Simulation summary

compound; space group; case; measured; theory; remark; result
MoSiSe4; P-3m1, No. 164; temperature: 300, bands: hse06, doping: 20; -; Boltzmann transport with scattering in proportion to the density of states (r2SCAN's bands fitted to HSE06's, with spin-orbit coupling); -; "Seebeck coefficient with 10²⁰ electrons per cm³ at 300 K, with scattering in proportion to the density of states -93 μV/K; Seebeck coefficient with 10²⁰ holes per cm³ at 300 K, with scattering in proportion to the density of states 84 μV/K"
Al2GaAs3; I-4m2, No. 119; -; -; HSE06; -; calculated least direct gap 2.14 eV
GaSi4As; P2_12_12_1, No. 19; -; -; a fit to the RPA's screening (on r2SCAN's bands); -; inverse range of the screening 1.19 Å⁻¹
wurtzite zinc sulfide; -; gap: G0W0, wavelength: 193, thickness: 500; "ZnS (phase not stated): refractive index 2.4 (approximate); ZnS (wurtzite, P63mc): size of the birefringence 0.004 (single crystal, at 1400 nm)"; r2SCAN with independent particles and G0W0's gap, at long wavelengths; -; "long-wave refractive index by independent particles 2.24; long-wave birefringence by independent particles 0.014"
Zr3SiO8; I-42m, No. 121; -; -; DD-r2SCANH with spin-orbit coupling; -; calculated band gap 6.49 eV
KAu (potassium auride); P6_3/mmc, No. 194; -; -; r2SCAN+rVV10; -; "density 6.01 g/cm³; energy above competing phases 12 meV/atom; cohesive energy 2.63 eV/atom; states at Fermi level 0.39 per eV per atom"
Dy6MgSc2HfS14; P2/m; compare: mixture; -; LDA against the same mixture relaxed again; -; energy in LDA above the mixture of its competing phases 31 meV per atom
Zn2CdRb2GeTe6; C2/c, No. 15; -; -; r²SCAN; -; "density 4.79 g/cm³; energy above competing phases 16 meV/atom; cohesive energy 2.59 eV/atom"
Al4FeCr; P1, No. 1; -; -; r²SCAN; -; "largest atomic moment 2.59 μB; magnetisation 0.00 T; size of the spin polarisation at Fermi level 0.00 %; lead of parallel spins over the best other order -152 meV per magnetic atom"
FeKOS; Cmcm, No. 63; -; -; HSE06; -; calculated least direct gap 3.03 eV
BaCo2(AsO4)2 (BCAO); R-3, No. 148; -; -; HSE06; without scattering by spins; "lattice thermal conductivity along a at 300 K by the Boltzmann equation in HSE06 2.27 W/(m K); lattice thermal conductivity along b at 300 K by the Boltzmann equation in HSE06 2.27 W/(m K); lattice thermal conductivity along c at 300 K by the Boltzmann equation in HSE06 1.04 W/(m K); mean lattice thermal conductivity with one isotope of each element at 300 K by the Boltzmann equation in HSE06 1.86 W/(m K); lattice thermal conductivity in its best direction at 300 K by the Boltzmann equation in HSE06 2.27 W/(m K)"
TeO3 (tellurium trioxide); R-3c, No. 167; (11-20) surface; -; r²SCAN; -; surface energy 1.40 J/m²
Mn2BaTe6; I4/mmm, No. 139; -; -; r2SCAN+rVV10; -; "largest atomic moment 4.23 μB; magnetisation 0.00 T; size of the spin polarisation at Fermi level 0.00 %; lead of parallel spins over the best other order -340 meV per magnetic atom"
AlTiB2O6; C2/c; -; -; r2SCAN+U, quasi-harmonic to first order; -; "mean linear thermal expansion at 300 K by r2SCAN+U 6.5 10⁻⁶/K; mean linear thermal expansion from 300 to 1000 K by r2SCAN+U 8.6 10⁻⁶/K; mean Grüneisen parameter at 300 K by r2SCAN+U 1.40; thermal pressure coefficient at 300 K by r2SCAN+U 4.10 MPa/K"
Ru8MnLi; P-6m2, No. 187; -; -; r²SCAN; -; "largest atomic moment 3.42 μB; magnetisation 0.00 T; size of the spin polarisation at Fermi level 0.00 %; lead of parallel spins over the best other order -223 meV per magnetic atom"
AlTbB4; Cmmm, No. 65; -; -; r²SCAN; -; resistivity at 300 K 11.2 μΩ cm
Cr2GaTe4; Fd-3m, No. 227; -; -; PBEsol; -; "phonon-limited resistivity at 300 K along the best direction 93.18 μΩ cm; mean spin polarisation of a current that phonons alone scatter -26 %; size of the mean spin polarisation of a current that phonons alone scatter 26 %; largest spin polarisation along any direction of a current that phonons alone scatter 26 %"
AlB2 (aluminum diboride); I4_1/amd, No. 141; -; -; r²SCAN; -; net magnetic moment 0.00 μB per atom
TaNiPt2; I4/mmm; (001) surface, no spin; -; r²SCAN; -; surface energy 2.60 J/m²
NaLi2In3Se3S3; Cm; -; -; HSE06; -; "least vertical distance from the electrons' band to the next, near its edge, in HSE06, up to 5 eV 1.16 eV; limited density-of-states mass of the electrons in HSE06 0.43 mₑ"
BaZn4Se5; P-4m2; -; -; r2SCAN+rVV10; -; volume 24.0 Å³ per atom
Cu3TaMg2As4; P-42m, No. 111; gap: HSE06, wavelength: 589, thickness: 500; -; r²SCAN; -; calculated Kane energy of the transition across the least direct gap 0.01 eV
SnS2 (tin disulfide); Fd-3m, No. 227; -; SnS2 (P-3m1): thermal conductivity 3.45 W/(m K) (nanostructure, 16 nm, in the basal plane, 295 K, microfabricated thermoelectric measurement platform); r²SCAN; -; "lattice thermal conductivity along a at 300 K by the Boltzmann equation in r2SCAN 6.50 W/(m K); lattice thermal conductivity along b at 300 K by the Boltzmann equation in r2SCAN 6.50 W/(m K); lattice thermal conductivity along c at 300 K by the Boltzmann equation in r2SCAN 6.50 W/(m K); free path beyond which half of the heat is carried at 300 K by the Boltzmann equation in r2SCAN 107.3 nm; mean lattice thermal conductivity with one isotope of each element at 300 K by the Boltzmann equation in r2SCAN 6.64 W/(m K); share of the heat-carrying phonons' scattering that is by four-phonon collisions at 300 K by the Boltzmann equation in r2SCAN 4.0 %"
Ga9As8N; P1; (100) surface; -; r2SCAN+rVV10; -; surface energy 0.94 J/m²
ReNbTa; I4mm, No. 107; -; -; PBEsol; -; "shear modulus 122 GPa; Young's modulus 315 GPa"
(10-17) CoFe4Ge2 surface; R-3m, No. 166; -; -; r²SCAN; -; surface energy 1.56 J/m²
Ti3ScN3; Cm, No. 8; -; -; r²SCAN; -; formation energy -1.77 eV per atom
(11-20) V3Bi2Cs3O12 surface; R3c, No. 161; -; -; r²SCAN; -; surface energy 0.33 J/m²
InNi2Pa2; P4/mbm, No. 127; -; -; r²SCAN; -; net magnetic moment 0.00 μB per atom
Fe15V4Ti4Si9; F-43m, No. 216; -; -; r²SCAN; -; volume 11.4 Å³ per atom
Sn4Ti9O26; I4_1/amd, No. 141; -; -; B3LYP; -; volume 12.3 Å³ per atom
Na4AgAu; P4/mcc; -; -; r²SCAN; -; volume 25.7 Å³ per atom